First-principles data

* Au3Cd3Ga [R-3c], without spin polarization: r2SCAN meta-GGA mean atomic volume 19.8 Å³ per atom
* ZrNb3 [P4/nmm]: r2SCAN meta-GGA mean atomic volume 19.3 Å³ per atom
* Cs4Ag2F13 [P4/mmm]: r²SCAN+rVV10 mean atomic volume 18.6 Å³ per atom
* Mn3CoGe4 [R3]: r2SCAN meta-GGA mean atomic volume 13.5 Å³ per atom
* barium hexafluoroiridate(IV) [R-3]: r2SCAN meta-GGA mean atomic volume 14.3 Å³ per atom; vs observed: volume = 14.38 Å³/atom (293 K, diffraction)
* K2SrTa2O7 [I4/mmm]: r2SCAN meta-GGA mean atomic volume 14.4 Å³ per atom; vs observed: volume = 14.42 Å³/atom (diffraction)
* LiOH [P4122]: optB86b-vdW mean atomic volume 7.8 Å³ per atom; vs observed: LiOH (P4/nmm): volume = 9.08 Å³/atom (diffraction)
* BaMgAsH [Pmn21]: r2SCAN meta-GGA mean atomic volume 22.3 Å³ per atom